{"formula": "amorphous Fe₈₀B₁₂Co₈", "xc": "r2SCAN meta-GGA", "remark": "a learned potential made the glass", "Young's modulus [GPa]": 129.986}
{"formula": "black P", "sg": "Cmce", "case": "interstitial H", "xc": "HSE06 hybrid DFT", "remark": "further charges may be stable", "transition level below conduction band (+1/-1) [eV]": 0.14}
{"formula": "YAG (YAG)", "sg": "Ia3̄d, cubic", "xc": "r2SCAN meta-GGA", "hole polaron mass [m_e]": 11}
{"formula": "Ce2NHCl2", "sg": "Ibam", "xc": "r2SCAN meta-GGA", "magnetisation [T]": 0.20}
{"formula": "hexagonal Ba₂IrGa₃", "sg": "P6₃/mmc, hexagonal", "xc": "r2SCAN meta-GGA", "quadrupole coupling size (Ir) [MHz]": 299, "highest NQR line (Ir) [MHz]": 150}
{"formula": "orthorhombic ZrIrCu", "sg": "Cmcm, orthorhombic", "xc": "r2SCAN meta-GGA", "field gradient Vzz (Ir) [×10²¹ V/m²]": -9.73, "field gradient's asymmetry (Ir)": 0.08, "quadrupole coupling size (Ir) [MHz]": 192, "highest NQR line (Ir) [MHz]": 96.1}
{"formula": "ML WS₂/a-Nb₀.₇Ta₀.₃O₂.₅ interface", "xc": "r2SCAN meta-GGA", "remark": "a learned potential made the glass; this method failed its lab check", "insulator density [g/cm³]": 4.607, "insulator's optical permittivity": 4.019}
{"formula": "monoclinic Rb₃Cu₂HgF₉", "sg": "C2, monoclinic", "xc": "r2SCAN+U", "field gradient Vzz (Hg) [×10²¹ V/m²]": -4.85, "field gradient's asymmetry (Hg)": 0.99}
{"formula": "tetragonal La₂Pd₄AuGa₃", "sg": "P4̄m2, tetragonal", "xc": "r2SCAN meta-GGA", "field gradient Vzz (Au) [×10²¹ V/m²]": 2.31, "field gradient's asymmetry (Au)": 0.00}
{"formula": "tetragonal Co₂Ni₃Cu", "sg": "P4/mmm, tetragonal", "xc": "r2SCAN + SOC", "magnetic anisotropy constant [MJ/m³]": 0.18, "magnetic anisotropy energy [meV per magnetic atom]": 0.014, "magnetic anisotropy field [T]": 0.43, "magnetic hardness parameter": 0.45, "bound on the energy product [kJ/m³]": 210}
{"formula": "tetragonal SrPdAuAl₂", "sg": "P4/nmm, tetragonal", "case": "197Au Mössbauer spectroscopy", "xc": "r2SCAN meta-GGA", "quadrupole splitting (Au) [mm/s]": 0.78, "field gradient Vzz (Au) [×10²¹ V/m²]": 7.38, "field gradient's asymmetry (Au)": 0.00}
{"formula": "WCo5Pt6", "sg": "Cmmm", "xc": "r2SCAN + SOC", "orbital moments (spins along a, W) [μB]": 0.046, "orbital moments (spins along c, W) [μB]": 0.023}
{"formula": "tetragonal HfAu₄", "sg": "I4/m, tetragonal", "case": "197Au Mössbauer spectroscopy", "xc": "r2SCAN meta-GGA", "quadrupole splitting (Au) [mm/s]": -0.50, "field gradient Vzz (Au) [×10²¹ V/m²]": -4.54, "field gradient's asymmetry (Au)": 0.49}
{"formula": "CuN3", "sg": "I41/amd", "xc": "GW (G0W0 from r2SCAN)", "computed band gap [eV]": 2.24, "experimental value": "CuN3 (I41/a): band gap 4.17 eV"}
{"formula": "rhombohedral barium zirconate (BaZrO₃)", "sg": "R3̄c, rhombohedral", "case": "zirconium self-interstitial (Zrᵢ), in the growth that favours it most", "xc": "r2SCAN with HSE06 band edges", "formation energy with Fermi level at valence band top (charge +4) [eV]": -9.11, "formation energy with Fermi level at valence band top (charge +2) [eV]": -1.34, "formation energy with Fermi level at valence band top (charge +1) [eV]": 2.57}
{"formula": "rhombohedral dysprosium formate (Dy(HCO₂)₃)", "sg": "R3m, rhombohedral", "xc": "r2SCAN meta-GGA", "rms displacement at 298 K (Dy, c) [Å]": 0.070, "rms displacement at 298 K (Dy, perpendicular to c) [Å]": 0.072, "rms displacement at 298 K (H, c) [Å]": 0.113, "rms displacement at 298 K (H, perpendicular to c) [Å]": 0.226, "rms displacement at 298 K (C, c) [Å]": 0.083, "rms displacement at 298 K (C, perpendicular to c) [Å]": 0.106}
{"formula": "trigonal Li₂MnBr₆", "sg": "P3̄1m, trigonal", "xc": "r2SCAN + SOC", "orbital moments (spins along c, Br) [μB]": 0.011, "orbital moments (spins along [1 −1 0], Br) [μB]": 0.012}
{"formula": "stannite copper zinc germanium selenide", "sg": "I4̄2m, tetragonal", "case": "on the HSE06 structure", "xc": "G0W0 from r2SCAN, plus r2SCAN's shift by spin-orbit coupling", "computed band gap [eV]": 0.65, "experimental value": "Cu2ZnGeSe4 (I-4): band gap 1.38 eV (powder, diffuse reflectance)"}
{"formula": "tetragonal MnAlSi", "sg": "I4mm, tetragonal", "case": "germanium dopant on a silicon site (Ge_{Si}), in the growth that favours it most", "xc": "r2SCAN with HSE06 band edges", "remark": "further charges may be stable", "formation energy with Fermi level at valence band top (charge 0) [eV]": 0.62}
{"formula": "tetragonal Sc₅Co₂Sb", "sg": "I4/mcm, tetragonal", "xc": "r2SCAN + SOC", "magnetic anisotropy constant [MJ/m³]": 0.11, "magnetic anisotropy energy [meV per magnetic atom]": 0.057}
{"formula": "HfO₂(101) (P4₂/nmc) on top of BiPO₄(101̄0) (P3₁21)", "xc": "r2SCAN+rVV10", "work of separation [J/m²]": 1.52, "interface dipole [eV]": -0.53}
{"formula": "orthorhombic Zr₂Cr₃Ru", "sg": "Cmcm, orthorhombic", "xc": "r2SCAN meta-GGA", "Curie temperature [K]": 786, "spin wave stiffness [meV Å²]": 722, "exchange stiffness [pJ/m]": 6.8}
{"formula": "tetragonal La₅Zn₄In", "sg": "P4/mmm, tetragonal", "xc": "r2SCAN meta-GGA", "Curie Weiss temperature [K]": 28}
{"formula": "monoclinic Ca₈NiAu₂", "sg": "C2/m, monoclinic", "case": "197Au Mössbauer spectroscopy", "xc": "r2SCAN meta-GGA", "quadrupole splitting (Au) [mm/s]": -1.56, "field gradient Vzz (Au) [×10²¹ V/m²]": -14.2, "field gradient's asymmetry (Au)": 0.48}